Calculated properties

Sc2GaSb in Cmcm, ε_[001] = -3.6%, uniaxial
functional: DFT (r2SCAN)
density of states within about 0.2 eV of the Fermi level: 0.457 states/eV per atom
energy relative to the unstrained cell: 8.987 meV/atom
uniaxial stress, positive in tension: -3.167 GPa

Zr3TaIn2C2 in P3m1
functional: hybrid DFT (HSE06)
density of states within about 0.2 eV of the Fermi level: 0.273 states/eV per atom
shear modulus (Hill average): 92.46 GPa
Young's modulus (Hill average): 228.3 GPa
elastic constant C11: 264.1 GPa
elastic constant C12: 71.91 GPa
elastic constant C13: 92.80 GPa

Zr4HfSiN2 in P-6m2, (0001) biaxial strain, ε = +2.4%
functional: hybrid DFT (HSE06)
computed band gap: 0.00 eV

Al3Ni4 in I4/mmm
functional: DFT (r2SCAN)
formation energy: -0.40 eV/atom

In7GaSe4S4 in P3m1, at 2 GPa
functional: r²SCAN+D3(BJ)
hole mass (harmonic mean over directions): 0.287 m_e

MoTlF6 in Fm-3m
functional: DFT (r2SCAN)
density of states within about 0.2 eV of the Fermi level: 1.040 states/eV per atom
spin polarisation near the Fermi level: 100 %
largest spin moment on one atom: 0.882 μB

dipalladium silicide (Pd2Si) in P-62m, ε_[11-20] = -0.75%, uniaxial
functional: DFT-PBEsol
computed band gap: 0.00 eV
measured: unstrained Pd2Si (P-62m): band gap = 0 eV (a metal, no gap)

Sc2GeAt2 in R-3m
functional: r²SCAN+D3(BJ)
formation energy: -1.26 eV/atom

Pb2STe in C2/m
functional: WC
remark: doubtful: it includes the strain energy of another functional's geometry
energy relative to the I41/amd order: -36.23 meV/atom

Ba2CoZnO2S2 in P3m1, (0001) biaxial strain, ε = +3.6%
functional: LDA+U
net magnetic moment: 0.38 μB/atom

CoPdNi2Si4 in Pm, (001) biaxial strain, ε = +3%
functional: GFN1-xTB (tight binding)
energy relative to the unstrained cell: 12.03 meV/atom
mean in-plane stress, positive in tension: 4.463 GPa

In2Au2Sn3 in I4/mmm
functional: DFT-PBEsol
bulk modulus: 64 GPa

tungsten diarsenide (WAs2) in Cmc21, ε_[001] = -1%, uniaxial
functional: rSCAN
density of states within about 0.2 eV of the Fermi level: 0.183 states/eV per atom

Cu2CdSiS4 in Aem2
functional: DFT (r2SCAN)
density of states within about 0.4 eV of the Fermi level: 0.204 states/eV per atom
energy relative to the I-42m order: 136.8 meV/atom

LiGeP in R3m
functional: PET-OMat-S (machine-learned potential)
remark: without LO-TO splitting
highest zone-center phonon frequency: 365 cm-1

CsAuO in I4/mmm
functional: DFT (r2SCAN)
elastic constant C33: 50.17 GPa
elastic constant C44: 5.90 GPa
Poisson's ratio (Hill average): 0.330
longitudinal speed of sound in a polycrystal: 2.395 km/s
transverse speed of sound in a polycrystal: 1.208 km/s
elastic Debye temperature: 134.3 K

Nb7Ru in I4/mmm
functional: HISS
computed band gap: 0.00 eV

KCO2H in Cmcm, (100) biaxial strain, ε = -2%
functional: AM05
remark: doubtful
hole mass (harmonic mean over directions): 2.969 m_e

Ca4Sb2S in I4/mmm
functional: DFT-PBEsol
volume: 30.1 Å³/atom

SnSi3O8 in Immm, ε_[100] = -0.75%, uniaxial
functional: DFT-PBEsol
mean electron effective mass: 0.35 m_e

C6F8O4 in P-1
functional: PBEsol+D3(BJ)
computed band gap: 2.96 eV

CaPb4Se5 in I4/m
functional: PET-OMat-S (machine-learned potential)
shear modulus (Hill average): 24.97 GPa
Young's modulus (Hill average): 63.50 GPa
elastic constant C11: 98.93 GPa
elastic constant C12: 26.08 GPa
elastic constant C13: 13.70 GPa
elastic constant C33: 112.0 GPa

RaAg2SiS4 in I222, shear strain of +2.4% between the [010] and [001] directions
functional: PET-MAD-S 1.6+D3(BJ) (machine-learned potential)
remark: doubtful
energy relative to the unstrained cell: 0.406 meV/atom
shear stress: 0.328 GPa

Zr3O in P6322
functional: MS1
volume: 18.0 Å³/atom
measured: Zr3O (R-3c): volume = 17.83 Å³/atom (diffraction)